Calculated properties

When Cu$_{3}$Sn in P6$_{3}$/mmc is calculated with PET-OMAD-S (machine-learned potential), the average volume per atom is 13.8 Å^3/atom. As measured, Cu3Sn (Cmcm) has a volume of 14.29 Å³/atom (293 K, diffraction).
We ran HSE06 on TiIrPtNi in Pmmm (remark: without LO-TO splitting) and found that its highest phonon wavenumber at q = 0 (without LO–TO splitting) is 243 cm^-1.
When Ca2MgN2 in C2/m is calculated with r²SCAN+D3(BJ)-ATM, the computed bandgap energy is 0.51 eV.
We ran AM05 on KCuS in Cmcm and found that its electron effective mass m* is 0.51 m_0.
We ran AM05 on Y$_{3}$Al$_{4}$Ge$_{2}$ in P$\bar{6}$2m and found that its heat of formation is -0.62 eV/atom.
When VCu$_{2}$ in Immm is calculated with r2SCAN, the density of states within about 0.2 eV of the Fermi energy is 0.566 states/eV per atom, the ⟨v$_{F}$⟩ is 2.983 10⁵ m/s, the Hill shear modulus is 49.80 GPa, the polycrystalline Young's modulus (Hill) is 137.0 GPa, the Poisson's ratio (Voigt–Reuss–Hill average) is 0.375 and the longitudinal sound velocity v$_{l}$ (polycrystalline) is 5.505 km s⁻¹.
We ran r2SCAN on Ba2ZnWS6 in Fm-3m and found that its heat of formation is -1.26 eV/atom.
When ordered Mg$_{0.6}$Zn$_{0.4}$Se$_{0.4}$Te$_{0.6}$ in R3m (+3% biaxial (10$\bar{1}$0) strain at constant perpendicular cell length) is calculated with DD-RSH-CAM, the computed lowest direct bandgap is 2.136 eV.
We ran PBEsol on calcium indate in Fd$\bar{3}$m (same cell size and shape as CaY$_{2}$O$_{4}$) (remark: without LO-TO splitting) and found that its highest phonon wavenumber at q = 0 (without LO–TO splitting) is 517 cm^-1.
We ran PET-OMAD-S (machine-learned potential) on Li5Cu3 in P4/mmm (remark: without LO-TO splitting) and found that its highest phonon wavenumber at q = 0 (without LO–TO splitting) is 372 cm^-1.
When Pt$_{2}$AgAu in P2/m (+1% (001) biaxial strain) is calculated with SOGGA, the min. optical phonon freq. at Γ (imag. as negative) is 77.45 cm^-1.
When ordered Sc$_{0.4}$In$_{0.4}$Al$_{0.2}$N in R3m (pressure: 4 GPa) is calculated with r²SCAN+D3(BJ)-ATM, the average ε$_{∞}$ is 7.548, the long-wavelength refractive index n$_{∞}$ averaged over polarisation directions is 2.747 and the signed birefringence (n$_{ε}$ − n$_{ω}$) is -0.030.
When copper germanium telluride in Imm2 (+1% (010) biaxial strain) is calculated with PBEsol (remark: without LO-TO splitting), the highest phonon wavenumber at q = 0 (without LO–TO splitting) is 215 cm^-1.
We ran HSE06 on KCdSbCl$_{6}$ in P312 and found that its heat of formation is -1.29 eV/atom.
When YAgTe2 in P2/m is calculated with PBEsol (remark: without LO-TO splitting), the highest phonon wavenumber at q = 0 (without LO–TO splitting) is 181 cm^-1.
We ran PET-OMat-S (machine-learned potential) on ordered Hf$_{0.5}$Ti$_{0.5}$S$_{2}$ in Pmn2$_{1}$ and found that its average volume per atom is 22.6 Å^3/atom.
We ran MACE-MPA-0 (machine-learned potential) on NbMn$_{4}$Mg in F$\bar{4}$3m and found that its heat of formation is -0.04 eV/atom.
We ran r2SCAN on ScAu2Sb in I4/mmm and found that its heat of formation is -0.54 eV/atom.
When Ba$_{2}$Ga$_{2}$O$_{5}$ in C2/m is calculated with PBEsol (remark: without LO-TO splitting), the highest phonon wavenumber at q = 0 (without LO–TO splitting) is 632 cm^-1.
When SrLaAgSn in F$\bar{4}$3m is calculated with PBEsol (remark: without LO-TO splitting), the highest phonon wavenumber at q = 0 (without LO–TO splitting) is 128 cm^-1.
We ran r2SCAN on AgMnInS$_{3}$ in P1 and found that its computed bandgap energy is 1.09 eV.
When BaLaZn$_{2}$Sb$_{2}$ in P$\bar{3}$m1 is calculated with PBEsol (remark: without LO-TO splitting), the highest phonon wavenumber at q = 0 (without LO–TO splitting) is 198 cm^-1.
When In2Al2NSb3 in P3m1 is calculated with r2SCAN, the ρ$_{calc}$ is 5.078 g/cm³, the ⟨d$_{NN}$⟩ is 2.487 angstrom, the length of lattice vector a is 4.222 angstrom, the c is 14.04 angstrom and the ⟨d⟩ from the Sb site to its 4 NNs is 2.685 angstrom.
We ran DD-r²SCANH on ZnAt$_{2}$ in P$\bar{3}$m1 and found that its computed bandgap energy is 2.60 eV.
When lanthanum fluoride sulfide in R$\bar{3}$m is calculated with r2SCAN (remark: without LO-TO splitting), the highest phonon wavenumber at q = 0 (without LO–TO splitting) is 379 cm^-1.
When 2H-silicon carbide (+1.2% strain applied along the [1$\bar{1}$00] axis) is calculated with HSE03, the computed lowest direct bandgap is 4.742 eV. Measurements on unstrained SiC (3C, F-43m) find a smallest direct gap of 6.0 eV (298 K).
We ran RPA@r²SCAN on NaScOsH6 in F-43m and found that its heat of formation is -0.41 eV/atom.
When AgBS$_{2}$ in I$\bar{4}$2d is calculated with PBEsol, the electron effective mass m* is 0.37 m_0.
When Sn2PbSiO8 in Imm2 is calculated with r2SCAN, the min. optical phonon freq. at Γ (imag. as negative) is 75.05 cm^-1, the direction-averaged lattice contribution to the thermal conductivity at 300 K is 10.34 W/m·K and the κ$_{l}$,avg (300 K, no isotope scattering) is 10.46 W/m·K.
We ran r2SCAN on ordered TiMnAl$_{1.5}$Ga$_{0.5}$ in I4mm and found that its magnetization M is 0.79 μB per atom.
We ran PBEsol on HfNb$_{2}$Ni$_{6}$Ga$_{3}$ in Immm (remark: doubtful: the cell and its end members may not have kept one structure) and found that its excess enthalpy over a mechanical mixture of Fm$\bar{3}$m NbNi$_{2}$Ga and Fm$\bar{3}$m HfNi$_{2}$Ga is -5.513 meV/atom.
When alpha-cristobalite GeO2 in P41212 (+2.25% uniaxial strain along [100]) is calculated with PBEsol, the min. optical phonon freq. at Γ (imag. as negative) is 66.99 cm^-1, the average ε$_{∞}$ is 2.953 and the long-wavelength refractive index n$_{∞}$ averaged over polarisation directions is 1.718. Experimentally, unstrained GeO2 (P42/mnm) has an electronic permittivity of 4.1 (in the basal plane). Experimentally, unstrained GeO2 (phase not stated) has a refractive index of 2.016 (at 589 nm, cation coordination 6, mean if anisotropic).